{"formula": "ordered K0.25Na0.75I", "sg": "Pm-3m, #221", "xc": "PET-OMAD-S (machine-learned potential)", "Hill shear modulus [GPa]": 7.48, "polycrystalline Young's modulus (Hill) [GPa]": 18.99, "largest normal-mode wavenumber at the simulation cell's Brillouin-zone center [1/cm]": 151.2, "ΔH_mix relative to NaI (Fm-3m) and KI (Fm-3m) [meV atom⁻¹]": 23.08, "Poisson's ratio from the Hill-averaged bulk and shear moduli": 0.270, "polycrystalline longitudinal elastic wave velocity v_l [km/s]": 2.579}
{"formula": "TiCrC2", "sg": "R-3m", "xc": "PET-OMat-S (machine-learned potential)", "Hill shear modulus [GPa]": 166.3, "polycrystalline Young's modulus (Hill) [GPa]": 402.6, "elastic stiffness c11 [GPa]": 439.7, "elastic stiffness c12 [GPa]": 116.6, "elastic stiffness c13 [GPa]": 133.3, "elastic stiffness c33 [GPa]": 440.5}
{"formula": "hafnium nickel tin half-Heusler", "xc": "GGA-PBEsol", "Hill shear modulus [GPa]": 84.43, "polycrystalline Young's modulus (Hill) [GPa]": 211.1, "elastic stiffness c11 [GPa]": 265.6, "elastic stiffness c12 [GPa]": 78.47, "elastic stiffness c44 [GPa]": 78.82, "Poisson's ratio from the Hill-averaged bulk and shear moduli": 0.250, "lab value": "shear modulus = 65.9 GPa (half-Heusler, isotropic polycrystal, printed as c44, RUS), Young's modulus = 161.1 GPa (half-Heusler, polycrystal, RUS), Poisson's ratio = 0.223 (half-Heusler, polycrystal, RUS)"}
{"formula": "ordered Zr0.5Hf0.5C", "sg": "P4/mmm, #123", "xc": "PET-OMAD-S (machine-learned potential)", "Hill shear modulus [GPa]": 147.2, "polycrystalline Young's modulus (Hill) [GPa]": 362.4, "elastic stiffness c11 [GPa]": 416.4, "elastic stiffness c12 [GPa]": 171.3, "elastic stiffness c13 [GPa]": 85.55, "elastic stiffness c33 [GPa]": 500.3}
{"formula": "elemental silver", "sg": "Fm-3m, #225", "xc": "PET-OMAD-S (machine-learned potential)", "Hill shear modulus [GPa]": 40.63, "polycrystalline Young's modulus (Hill) [GPa]": 108.8, "elastic stiffness c11 [GPa]": 148.2, "elastic stiffness c12 [GPa]": 94.62, "elastic stiffness c44 [GPa]": 53.72, "Poisson's ratio from the Hill-averaged bulk and shear moduli": 0.339, "lab value": "shear modulus = 29 GPa (fcc), Young's modulus = 75.8 GPa (fcc, average), C11 = 124 GPa (single crystal, 300 K), C12 = 93 GPa (single crystal, 300 K), C44 = 46.5 GPa (single crystal, 300 K), Poisson's ratio = 0.38 (fcc)"}
{"formula": "rock-salt sodium fluoride", "xc": "GGA-PBEsol", "Hill shear modulus [GPa]": 31.49, "polycrystalline Young's modulus (Hill) [GPa]": 77.74, "elastic stiffness c11 [GPa]": 102.8, "elastic stiffness c12 [GPa]": 21.78, "elastic stiffness c44 [GPa]": 26.59, "lab value": "shear modulus = 31.16 GPa (NaCl structure, polycrystal, 298 K, Voigt-Reuss-Hill average of single-crystal constants, from single-crystal elastic constants), Young's modulus = 77 GPa (cubic, 293 K, polycrystal average from single-crystal data), C11 = 97 GPa (295 K), C12 = 22.9 GPa (4.2 K), C44 = 28.22 GPa (NaCl type, single crystal, 300 K, adiabatic)"}
{"formula": "ordered Cd0.5Zn0.5S", "sg": "P-4m2, #115", "case": "+2.4% equibiaxial strain in (001)", "xc": "GGA-PBEsol", "Hill shear modulus [GPa]": 24.03, "polycrystalline Young's modulus (Hill) [GPa]": 64.22, "elastic stiffness c11 [GPa]": 104.8, "elastic stiffness c12 [GPa]": 36.74, "elastic stiffness c13 [GPa]": 56.90}
{"formula": "GaB3P4", "sg": "P-43m", "xc": "GGA-PBEsol", "Hill shear modulus [GPa]": 112.4, "polycrystalline Young's modulus (Hill) [GPa]": 265.7, "largest normal-mode wavenumber at the simulation cell's Brillouin-zone center [1/cm]": 710.4, "ΔH_mix relative to BP (F-43m) and GaP (F-43m) [meV atom⁻¹]": 208.2, "Poisson's ratio from the Hill-averaged bulk and shear moduli": 0.182, "Vickers hardness (empirical model) [GPa]": 16.98}
{"formula": "rock-salt magnesium selenide", "sg": "Fm-3m, #225", "xc": "PET-OMAD-S (machine-learned potential)", "Hill shear modulus [GPa]": 42.31, "polycrystalline Young's modulus (Hill) [GPa]": 103.8, "elastic stiffness c11 [GPa]": 124.7, "elastic stiffness c12 [GPa]": 32.37, "elastic stiffness c44 [GPa]": 39.93, "largest normal-mode wavenumber at the simulation cell's Brillouin-zone center [1/cm]": 220.8}
{"formula": "RuCuAl", "sg": "F-43m, #216", "xc": "GGA-PBEsol", "Hill shear modulus [GPa]": 14.76, "polycrystalline Young's modulus (Hill) [GPa]": 42.97, "elastic stiffness c11 [GPa]": 177.1, "elastic stiffness c12 [GPa]": 151.6, "elastic stiffness c44 [GPa]": 16.32, "Poisson's ratio from the Hill-averaged bulk and shear moduli": 0.455}
{"formula": "wurtzite cadmium sulphide", "xc": "GGA-PBEsol", "Hill shear modulus [GPa]": 17.20, "polycrystalline Young's modulus (Hill) [GPa]": 47.19, "energy relative to zinc blende [meV atom⁻¹]": -1.60, "Poisson's ratio from the Hill-averaged bulk and shear moduli": 0.371, "polycrystalline longitudinal elastic wave velocity v_l [km/s]": 4.172, "lab value": "shear modulus = 15 GPa, Young's modulus = 45 GPa, Poisson's ratio = 0.364 (isotropic average of measured elastic constants), longitudinal speed of sound = 4.5 km/s (single crystal, 300 K, piezoelectrically active mode)"}
{"formula": "lithium fluoride", "sg": "Fm-3m, #225", "xc": "GGA-PBEsol", "Hill shear modulus [GPa]": 53.70, "polycrystalline Young's modulus (Hill) [GPa]": 129.9, "elastic stiffness c11 [GPa]": 132.5, "elastic stiffness c12 [GPa]": 45.66, "elastic stiffness c44 [GPa]": 61.92, "Poisson's ratio from the Hill-averaged bulk and shear moduli": 0.210, "lab value": "shear modulus = 48.82 GPa (NaCl structure, polycrystal, 298 K, Voigt-Reuss-Hill average of single-crystal constants, from single-crystal elastic constants), Young's modulus = 91 GPa, C11 = 113.55 GPa (NaCl structure, single crystal, 298 K, adiabatic, ultrasonic), C12 = 46 GPa (293 K), C44 = 62.8 GPa (single crystal, 300 K, adiabatic), Poisson's ratio = 0.225"}
{"formula": "osmium dioxide", "sg": "P42/mnm, #136", "xc": "PET-OMAD-S (machine-learned potential)", "Hill shear modulus [GPa]": 83.11, "polycrystalline Young's modulus (Hill) [GPa]": 227.5, "elastic stiffness c11 [GPa]": 307.9, "elastic stiffness c12 [GPa]": 280.4, "elastic stiffness c13 [GPa]": 217.8, "elastic stiffness c33 [GPa]": 618.5}
{"formula": "TiCuCoAl", "sg": "P4mm, #99", "xc": "PET-OMat-S (machine-learned potential)", "Hill shear modulus [GPa]": 57.90, "polycrystalline Young's modulus (Hill) [GPa]": 152.3, "elastic stiffness c11 [GPa]": 181.0, "elastic stiffness c12 [GPa]": 103.7, "elastic stiffness c13 [GPa]": 120.6, "elastic stiffness c33 [GPa]": 185.3}
{"formula": "CuPt-ordered InP0.5As0.5", "sg": "R3m, #160", "xc": "GGA-PBEsol", "Hill shear modulus [GPa]": 29.27, "polycrystalline Young's modulus (Hill) [GPa]": 75.66, "elastic stiffness c11 [GPa]": 106.2, "elastic stiffness c12 [GPa]": 41.33, "elastic stiffness c13 [GPa]": 34.62, "elastic stiffness c33 [GPa]": 113.7}
{"formula": "cobalt aluminide", "sg": "R-3m, #166", "xc": "PET-OMAD-S (machine-learned potential)", "Hill shear modulus [GPa]": 114.3, "polycrystalline Young's modulus (Hill) [GPa]": 283.0, "elastic stiffness c11 [GPa]": 287.0, "elastic stiffness c12 [GPa]": 126.5, "elastic stiffness c44 [GPa]": 144.9, "Poisson's ratio from the Hill-averaged bulk and shear moduli": 0.238, "lab value": "CoAl (B2, Pm-3m): Young's modulus = 294 GPa"}
{"formula": "platinum", "sg": "Fm-3m, #225", "xc": "PET-OMAD-S (machine-learned potential)", "Hill shear modulus [GPa]": 39.67, "polycrystalline Young's modulus (Hill) [GPa]": 113.3, "elastic stiffness c11 [GPa]": 296.9, "elastic stiffness c12 [GPa]": 246.9, "elastic stiffness c44 [GPa]": 54.09, "Poisson's ratio from the Hill-averaged bulk and shear moduli": 0.428, "lab value": "shear modulus = 64 GPa (fcc), Young's modulus = 173 GPa (fcc), C11 = 346.7 GPa (fcc, 298 K), C12 = 251 GPa (fcc), C44 = 76.5 GPa (single crystal, 300 K), Poisson's ratio = 0.39 (fcc, 293 K)"}
{"formula": "TiNbRu2", "sg": "P4/mmm, #123", "xc": "SevenNet-l3i5 (machine-learned potential)", "Hill shear modulus [GPa]": 43.93, "polycrystalline Young's modulus (Hill) [GPa]": 124.1, "elastic stiffness c11 [GPa]": 273.2, "elastic stiffness c12 [GPa]": 209.9, "elastic stiffness c13 [GPa]": 219.4, "elastic stiffness c33 [GPa]": 279.6}
{"formula": "MgSnP", "sg": "P4/nmm", "xc": "MACE-MPA-0 (machine-learned potential)", "Hill shear modulus [GPa]": 23.49, "polycrystalline Young's modulus (Hill) [GPa]": 62.02, "elastic stiffness c11 [GPa]": 98.51, "elastic stiffness c12 [GPa]": 50.60, "elastic stiffness c13 [GPa]": 33.81, "elastic stiffness c33 [GPa]": 87.24}
{"formula": "rock-salt lithium hydride", "xc": "GGA-PBEsol", "Hill shear modulus [GPa]": 45.10, "polycrystalline Young's modulus (Hill) [GPa]": 96.67, "elastic stiffness c11 [GPa]": 91.75, "elastic stiffness c12 [GPa]": 10.57, "elastic stiffness c44 [GPa]": 48.38, "Poisson's ratio from the Hill-averaged bulk and shear moduli": 0.072, "lab value": "shear modulus = 35 GPa (polycrystal, 298 K, 7Li isotope, ultrasound), Young's modulus = 79.3 GPa (polycrystal, 298 K, 7Li isotope, Voigt average of single-crystal constants, ultrasound), C11 = 65.31 GPa (single crystal, 298 K, natural Li isotopes, adiabatic), C12 = 14.85 GPa (single crystal, 298 K, natural Li isotopes, adiabatic), C44 = 46.37 GPa (single crystal, 298 K, 7Li isotope, adiabatic), Poisson's ratio = 0.106 (isotropic average of measured elastic constants)"}
{"formula": "ordered Mg0.5Zn0.5Se", "sg": "R-3m, #166", "xc": "PET-MAD-S 1.6 (machine-learned potential)", "Hill shear modulus [GPa]": 31.66, "polycrystalline Young's modulus (Hill) [GPa]": 82.74, "elastic stiffness c11 [GPa]": 120.9, "elastic stiffness c12 [GPa]": 51.84, "elastic stiffness c13 [GPa]": 41.69, "elastic stiffness c33 [GPa]": 130.0}
{"formula": "Na", "sg": "Im-3m", "case": "at 8 GPa", "xc": "PET-OMAD-S (machine-learned potential)", "Hill shear modulus [GPa]": 6.97, "polycrystalline Young's modulus (Hill) [GPa]": 19.45, "elastic stiffness c11 [GPa]": 35.21, "elastic stiffness c12 [GPa]": 29.02, "elastic stiffness c44 [GPa]": 11.88, "Poisson's ratio from the Hill-averaged bulk and shear moduli": 0.396, "lab value": "Na (Im-3m) at ambient pressure: shear modulus = 2.53 GPa, C12 = 6.33 GPa (single crystal, 298 K), C44 = 4.3 GPa (single crystal, 298 K); Na (bcc, Im-3m) at ambient pressure: Young's modulus = 6.8 GPa, C11 = 7.4 GPa (298 K), Poisson's ratio = 0.32 (polycrystal, derived from measured elastic moduli)"}
{"formula": "AlB2-type scandium diboride", "case": "pressurized to 5 GPa", "xc": "PET-OMAD-S (machine-learned potential)", "Hill shear modulus [GPa]": 192.1, "polycrystalline Young's modulus (Hill) [GPa]": 430.6, "elastic stiffness c11 [GPa]": 494.6, "elastic stiffness c12 [GPa]": 56.53, "elastic stiffness c13 [GPa]": 67.21, "elastic stiffness c33 [GPa]": 351.0, "lab value": "ScB2 (P6/mmm) at ambient pressure: Young's modulus = 480 GPa (experiment quoted from Levchenko et al.)"}
{"formula": "TiCuAl", "sg": "F-43m, #216", "xc": "GGA-PBEsol", "Hill shear modulus [GPa]": 63.59, "polycrystalline Young's modulus (Hill) [GPa]": 162.1, "elastic stiffness c11 [GPa]": 201.1, "elastic stiffness c12 [GPa]": 79.32, "elastic stiffness c44 [GPa]": 65.46, "Poisson's ratio from the Hill-averaged bulk and shear moduli": 0.275}